Calculations on BaRhAsO6 [P312] with SevenNet-0+D3(BJ) (machine-learned potential) yield a shear modulus (Hill average) of 32.59 GPa, a Young's modulus (Hill average) of 87.49 GPa, an elastic constant C11 of 160.4 GPa, an elastic constant C12 of 93.69 GPa, an elastic constant C13 of 58.01 GPa and an elastic constant C33 of 116.4 GPa.
Calculations on RuAuZnSn [F4̄3m, #216] with r²SCAN yield a theoretical band gap of 0.00 eV.
With HSE, we obtain for Sn3Pb2Si3 [Amm2] (at 1 GPa) a lowest optical phonon at the zone centre (negative if imaginary) of 21.65 cm⁻¹.
With r2SCAN+D4, we obtain for BaHBrCl [Pm, #6] ((001) biaxial strain, ε = +0.5%) a lowest optical phonon at the zone centre (negative if imaginary) of 47.20 cm⁻¹, a mean electronic relative permittivity of 3.002 and a long-wavelength refractive index (mean over directions) of 1.732.
With r2SCAN+D4, we obtain for Cs₂SiS₃ [C2/m, #12] (-2.25% uniaxial deformation along [010]) a static dielectric constant of 6.8.
With r²SCAN, we obtain for iron germanide [Pm3̄m, #221] a volume of 11.7 Å³ per atom. Experiment gives FeGe (P213) a volume of 12.89 Å³/atom (diffraction).
With r²SCAN, we obtain for Ag2Li2ZrO4 [C2/m] a formation energy of -1.89 eV per atom.
With SevenNet-l3i5+D3(BJ) (machine-learned potential), we obtain for Sr₂Mg₃O₅ [Immm, #71] (+1.6% uniaxial deformation along [001]) an energy relative to the unstrained cell of 1.813 meV/atom and a uniaxial stress, positive in tension of 2.755 GPa.
Calculations on CdZn₅S₄Te₂ [Cm, #8] with HSE yield a density of 4.803 g/cm³, a mean distance to the nearest neighbour of 2.423 Å, a lattice constant a of 15.04 Å, a lattice constant b of 4.067 Å, a lattice constant c of 9.663 Å and a β of the conventional cell of 105.7 °.
With HSE, we obtain for SrCuAgGeS₃Se [P1, #1] (pressure: 2 GPa) (remark: without LO-TO splitting) a highest zone-center phonon frequency of 414 cm⁻¹.
With HSE, we obtain for ditungsten nitride [R3̄m, #166] (pressure: 8 GPa) a volume of 11.7 Å³ per atom.
Calculations on GaMoO₄F [P4/nmm, #129] (pressure: 8 GPa) with HSE yield a change in volume of -6.528 %.
With rVV10, we obtain for HfSeTe [P3m1, #156] ((0001) biaxial strain, ε = +2%) (remark: doubtful: the gap is so narrow that the bands may be crossed or inverted) a theoretical band gap of 0.09 eV.
With r²SCAN, we obtain for Co₃NiSi₈ [Pm3̄m, #221] ((110) biaxial strain, ε = +3%) a volume of 13.0 Å³ per atom.
Calculations on K₂NaNbO₈ [I4̄2m, #121] with AM05 yield an elastic constant C11 of 88.30 GPa, an elastic constant C12 of 18.98 GPa, an elastic constant C13 of 20.90 GPa, an elastic constant C33 of 38.05 GPa and an elastic constant C44 of 7.16 GPa.
Calculations on dimanganese arsenide [P4/nmm, #129] with r²SCAN yield a lattice constant a of 3.796 Å, a lattice constant c of 6.526 Å, a density of 6.527 g/cm³ and a mean distance to the nearest neighbour of 2.582 Å. As measured, it has a = 3.769, c = 6.278 Å (Cu2Sb type).
With MS2, we obtain for Cu3Au-type VIr₃ (pressure: 3 GPa) a density of states within about 0.2 eV of the Fermi level of 0.466 states/eV per atom and a mean Fermi velocity of 5.305 10⁵ m/s.
Calculations on diplatinum silicide [I4/mmm, #139] (strained +1.8% in shear between [110] and [001]) with optB88-vdW (remark: without LO-TO splitting) yield a highest zone-center phonon frequency of 326 cm⁻¹.
With r2SCAN+D3(BJ)-ATM, we obtain for LiVF₆ [Fm3̄m, #225] a formation energy of -3.04 eV per atom.
With GGA-PBEsol, we obtain for Cu₃AsS₄ [P4̄3m, #215] ((001) biaxial strain, ε = +1.6%) (remark: without LO-TO splitting) a highest zone-center phonon frequency of 326 cm⁻¹.
Calculations on Mg2Cd4S3Se3 [P3m1] (+2% biaxial strain in the (0001) plane, other dimensions held) with LDA (remark: doubtful: the cell may not be fully relaxed) yield a theoretical band gap of 0.88 eV.
With BEEF-vdW, we obtain for TaPtGe [P21/m] a formation energy of -0.32 eV per atom.
With GGA-PBEsol, we obtain for lithium platinate [C2/m, #12] a shear modulus (Hill average) of 51.15 GPa, a Young's modulus (Hill average) of 133.2 GPa, a Poisson's ratio (Hill average) of 0.302, a longitudinal speed of sound in a polycrystal of 4.845 km/s and a transverse speed of sound in a polycrystal of 2.579 km/s.
Calculations on TaPt₆Al [P4/mmm, #123] with EAM (force field) yield an elastic constant C44 of 64.15 GPa, a Poisson's ratio (Hill average) of 0.408, a longitudinal speed of sound in a polycrystal of 3.873 km/s, a transverse speed of sound in a polycrystal of 1.523 km/s and an elastic Debye temperature of 206.5 K.
With r²SCAN, we obtain for ordered AlP₀.₇₅Sb₀.₂₅ [Amm2, #38] (-2.4% uniaxial deformation along [100]) (remark: without LO-TO splitting) a highest zone-center phonon frequency of 436 cm⁻¹.
With r²SCAN, we obtain for CsYHgSe₃ [Cmcm, #63] a lowest optical phonon at the zone centre (negative if imaginary) of 30.89 cm⁻¹, a mean lattice thermal conductivity at 300 K of 0.883 W/(m K) and a mean lattice thermal conductivity at 300 K with a single isotope of each element of 0.887 W/(m K).
With GGA-PBEsol, we obtain for NaSr₂LaS₄ [P2/m, #10] a transverse speed of sound in a polycrystal of 2.880 km/s and an elastic Debye temperature of 323.1 K.
Calculations on CuSiTe3 [R-3] with HSE06+D3(BJ) yield a density of states within about 0.4 eV of the Fermi level of 0.454 states/eV per atom.
With B3PW91, we obtain for Al₃NP₂ [P3m1, #156] a theoretical band gap of 1.39 eV.
Calculations on Ba₃Hf₂PbO₉ [P3̄m1, #164] with GGA-PBEsol yield a mean electron effective mass of 0.55 electron masses.
With HSE, we obtain for chalcopyrite magnesium silicon arsenide ((110) biaxial strain, ε = -1%) a theoretical band gap of 1.77 eV. Measurements on unstrained MgSiAs2 (I-42d) find a band gap of 1.83 eV.
With r²SCAN, we obtain for Ti₂HfMoC₄ [P2/m, #10] (with the lattice vectors of Ti₂WMoC₄) a resistivity at 300 K of 33.5 μΩ cm.